compound, symmetry, system, functional, remark, result, lab value
Ba2LaTaO6, No. 148, "Hf_Ba defect, x_Hf = 12.5%", TASK, -, computed largest eigenvalue gap in the neighborhood of the Fermi level 3.904 eV; computed occupied-unoccupied gap 1.024 eV, -
Ag3InTiSe4, No. 215, "Ag_Ti (q = 0) defect, calculated in a cell of 36 atoms", TPSSh, -, computed largest eigenvalue gap in the neighborhood of the Fermi level 0.998 eV; total magnetization of the cell 3 μB; maximum spin magnetic moment on a single atom 0.191 μB, -
Cd4Zn2SeTe5, No. 1, "Ga_Cd defect (site 3 of 4), substituted fraction x = 1/8", r²SCAN, "doubtful: the moment doesn't fit the electron count, so bands are partly filled on this k-mesh", computed largest eigenvalue gap in the neighborhood of the Fermi level 0.262 eV; computed occupied-unoccupied gap 0.000 eV, -
powellite (CaMoO4), -, "Lu_Mo defect, x_Lu = 25%", SOGGA11, -, computed largest eigenvalue gap in the neighborhood of the Fermi level 2.848 eV; computed occupied-unoccupied gap 0.172 eV, "undoped CaMoO4 (I41/a): band gap 3.87 eV (powder, optical band gap)"
antiferrodistortive SrTiO3, -, "Zn_Ti defect, substituted fraction x = 1/8", DD-PBE0, -, computed largest eigenvalue gap in the neighborhood of the Fermi level 2.933 eV; computed occupied-unoccupied gap 0.000 eV, "undoped SrTiO3 (perovskite, I4/mcm): band gap 3.22 eV (single crystal, 8 K, photoluminescence)"
MgZrRhAl, No. 216, "Cd_Al defect, substituted fraction x = 1/8", r2SCAN+SOC, -, computed largest eigenvalue gap in the neighborhood of the Fermi level 0.590 eV; computed occupied-unoccupied gap 0.000 eV, -
chalcopyrite AgAlS2, No. 122, "Ta_Ag defect, substituted fraction x = 1/10", DD-RSH-CAM, -, computed largest eigenvalue gap in the neighborhood of the Fermi level 2.049 eV; computed occupied-unoccupied gap 1.006 eV; total magnetization of the cell 4 μB; maximum spin magnetic moment on a single atom 1.856 μB, "undoped AgAlS2 (I-42d): band gap 3.19 eV (single crystal, 300 K, thermoreflectance)"
ordered Hf0.75Zr0.25S1.5Se0.5, No. 6, "Zr_Hf (q = 0) defect (site 1 of 3), calculated in a cell of 24 atoms", HSE06+D3(BJ), -, computed largest eigenvalue gap in the neighborhood of the Fermi level 1.462 eV; computed occupied-unoccupied gap 1.462 eV, -
PbSe2, No. 140, -, HSE06, -, computed largest eigenvalue gap in the neighborhood of the Fermi level 0.324 eV; computed occupied-unoccupied gap 0.324 eV, -
Cs2PtCl4, P4/mmm, "Ga substituting for Pt, 1 in 4", PBEsol, -, computed largest eigenvalue gap in the neighborhood of the Fermi level 1.149 eV; computed occupied-unoccupied gap 0.318 eV, -
KNaTeBr6, No. 149, "Na_i (q = 0) defect, calculated in a cell of 27 atoms", PBEsol, -, computed largest eigenvalue gap in the neighborhood of the Fermi level 2.201 eV; computed occupied-unoccupied gap 0.000 eV, -
Ga4Al2PAs5, R3, -, r2SCAN+D4, -, computed largest eigenvalue gap in the neighborhood of the Fermi level 1.347 eV; computed occupied-unoccupied gap 1.347 eV, -